Computed values

In2Al3GaP6 in P1 | r2SCAN meta-GGA | mh* (harmonic average over directions) 0.294 m0 | largest normal-mode wavenumber at the simulation cell's Brillouin-zone center 443.4 cm-1 | enthalpy of mixing ΔH_mix from the Cc end members InAl2P3 and InGa2P3 0.788 meV/atom
Fe3CoNi2 in Pmmm | DFT (PBEsol) (remark: without LO-TO splitting) | highest-frequency Γ mode without LO–TO splitting 311 cm-1
LiHfIrGe in F-43m | DFT-LDA | mh* (harmonic average over directions) 0.615 m0 | Hill-averaged shear modulus GH 78.66 GPa | VRH Young's modulus 205.7 GPa | elastic modulus C11 238.6 GPa | elastic modulus C12 147.6 GPa
HfZr3O in Pm-3m | sX-LDA | calculated band-gap energy 0.0 eV
InGaB2Sb4 in Amm2 | DFT (PBEsol) | average volume per atom 24 A^3/atom
Mg2AsN3 in Cmc21 | r2SCAN+D4 | mean electronic dielectric constant ε∞ 4.403 | direction-averaged n(0) 2.098
MgCd2ZnO4 in Imma | DFT (PBEsol) | aggregate shear-wave velocity VS 2.918 km/s | θD^el 435.3 K
Ge3Si6C in Cm, uniaxial [001] strain of +3% | r2SCAN+rVV10 | strain energy per atom 10.71 meV/atom | axial stress under uniaxial loading (tensile positive) 6.071 GPa
SrNiP in P-6m2, in the SrPtP lattice | HSE06 hybrid DFT | density of states N(E) averaged over approximately EF ± 0.2 eV 0.446 states/eV per atom | spin polarization ratio near the Fermi energy -26.25 %
Ba2ZrPdO6 in Fm-3m | r2SCAN meta-GGA | cell parameter a 8.191 Å | theoretical density 6.869 g/cm³ | mean distance to the closest neighbouring atom 2.197 Å | Ba–neighbour distance averaged over the 12 closest atoms 2.896 Å
TaRu2Sb in P4/mmm, in the HfRu2Sb lattice | PBEsol+DMFT | calculated band-gap energy 0.0 eV
Nb4AlSiC2 in P-6m2 | r2SCAN meta-GGA | density of states N(E) averaged over approximately EF ± 0.2 eV 0.324 states/eV per atom
Ga2Al3N5 in R3m, -3.6% (0001) biaxial strain | DFT (PBEsol) | lowest zone-center optical phonon frequency (negative if imaginary) 91.48 cm-1 | Tr(κL)/3 at 300 K 148.1 W/mK | basal-plane (⊥ c) lattice thermal conductivity at T = 300 K 180.9 W/mK | directionally averaged lattice thermal conductivity at 300 K without isotope scattering 159.6 W/mK
LiCuSc2Te4 in I-42m | DFT (PBEsol) | average volume per atom 31 A^3/atom
Lu3SeS2 in P-3m1 | optB88-vdW | density of states N(E) averaged over approximately EF ± 0.2 eV 0.461 states/eV per atom
MoSi2-type Au2Al in I4/mmm | DFT-LDA | average volume per atom 16 A^3/atom
Cs2CaH4 in I4/mmm | DFT (PBEsol) | average volume per atom 22 A^3/atom
SrCu2O2 in I41/amd | HSE06 hybrid DFT (remark: without LO-TO splitting) | highest-frequency Γ mode without LO–TO splitting 605 cm-1
tantalum monocarbide in P-62m | r2SCAN meta-GGA | cell parameter a 5.295 Å | c lattice constant 2.995 Å | theoretical density 13.22 g/cm³ | mean distance to the closest neighbouring atom 2.162 Å | Ta–neighbour distance averaged over the 3 closest atoms 2.180 Å; vs experiment: TaC (face-centred cubic, Fm-3m): density = 14.3 g/cm³
Pb2GeSe2Te in P3m1, in the Pb2SnSe2Te lattice | evGW0@r2SCAN | calculated minimum direct band gap 1.101 eV
Cs2TlCl3 in Immm, +0.75% (001) biaxial strain | SCAN+rVV10 | calculated minimum direct band gap 4.408 eV
AlB2-type niobium diboride | DFT-LDA | density of states N(E) averaged over approximately EF ± 0.4 eV 0.345 states/eV per atom
LuCoH6 in R-3m, +1.5% (0001) biaxial strain | DD-RSH-CAM | calculated band-gap energy 3.1 eV
Sc3O in P63/mcm | r2SCAN meta-GGA | room-temperature resistivity 45 μΩ·cm
3R-niobium disulphide | r2SCAN+D3(BJ) (remark: without LO-TO splitting) | highest-frequency Γ mode without LO–TO splitting 393 cm-1; vs experiment: highest zone-centre phonon = 450 cm⁻¹ (3-layer polytype, Raman spectroscopy)
SnGe4S2Se3 in R3m | DFT (PBEsol) | lowest zone-center optical phonon frequency (negative if imaginary) 45.54 cm-1
SrMnSn in P4/nmm | PBEsol+DMFT | largest screened d-shell local moment in the paramagnetic phase 4.687 Bohr magnetons | largest instantaneous d-electron local moment 4.725 Bohr magnetons
Mg4Pd2GaAl in P-6m2 | AM05 (remark: doubtful: it includes the strain energy of another functional's geometry) | formation energy from the elements -0.4 eV atom⁻¹
Sc8Zr2LiZn in I4/mmm | r2SCAN+SOC | formation energy from the elements 0.0 eV atom⁻¹
ZrNiCuAl in P-6m2 | HISS | calculated band-gap energy 0.0 eV
Mo3Ru in P4/mmm | r2SCAN meta-GGA | theoretical density 10.63 g/cm³ | mean distance to the closest neighbouring atom 2.690 Å | cell parameter a 3.122 Å | c lattice constant 6.237 Å | mean first-shell distance ⟨R⟩ for the Mo site 2.837 Å
Pb4Br4ICl3 in Cm | rVV10 | average volume per atom 34 A^3/atom